First-principles data

ordered Sc₀.₆In₀.₄N (No. 166) by DFT (LDA) -> static k value 42.6
ordered Hf₀.₅Zr₀.₅O₂ (No. 50) by DFT-PBEsol (remark: doubtful) -> static k value 58.9; vs experiment: Hf0.5Zr0.5O2 (ferroelectric orthorhombic, Pca21): static permittivity 40 (film, 10 nm, C-V measurement)
TiSiO4 (Cmmm) by DFT-r2SCAN (remark: doubtful: two programs disagree under PBEsol) -> static k value 61.9; vs experiment: Ti0.5Si0.5O2 (alloy): static permittivity 23 (sol-gel film calcined at 600 C, 0.5 kHz to 13 MHz, approximate)
ordered Si₀.₇₅Ge₀.₂₅O₂ (No. 1) by DFT-PBEsol -> static k value 3.7
Al₂GaInN₁₂Sc₈ (No. 2) by DFT-PBE (remark: doubtful) -> static k value 49.2
BeS₂Zn (No. 115) by DFT-PBE -> static k value 8.5
AgBaGeLiSe₄ (No. 82) by DFT-PBEsol (remark: doubtful) -> static k value 11.3
Ba₂O₆TiZr (No. 225) by DFT-PBEsol -> static k value 106.5
MoN₂O₂Ti (No. 12) by DFT-PBEsol -> static k value 65.5
ordered Mg₀.₅Zn₀.₅Se (No. 115) by DFT-PBEsol -> static k value 8.7
Li₂NbO₆Ta (No. 146) by DFT-PBE -> static k value 41.1
BrO₃Rb (No. 160) by DFT-PBEsol -> static k value 6.6
BiO₄SSeY₃ (No. 38) by DFT-PBEsol -> static k value 48.8
As₃PS₁₂Zr₂ (No. 6) by DFT-r2SCAN -> static k value 10.6
CsRb3Cl4 (Pm-3m) by DFT-PBEsol -> static k value 5.9
ordered GaP₀.₅Sb₀.₅ (No. 122) by DFT-PBEsol (remark: doubtful) -> static k value 16.2
Na2BrCl (P4/mmm) by DFT-PBE -> static k value 8.1
LaO₈Si₂Ta (No. 119) by DFT-PBEsol -> static k value 14.9
spinel silicon nitride by r²SCAN+D3(BJ)-ATM -> static k value 11.9; vs experiment: Si3N4 (amorphous): static permittivity 7 (low-frequency)
C₆GePb₂Si₃ (No. 157) by DFT-PBEsol -> static k value 13.5
As₂LaO₈Sc (No. 119) by DFT-PBE -> static k value 20.7
CdLi₄P₄Zn₃ (No. 215) by DFT-PBE (remark: doubtful) -> static k value 17.3
MgBe3O4 (Cm) by DFT-PBE -> static k value 9.2
OP₂Si₂ (No. 36) by DFT-PBE -> static k value 9.8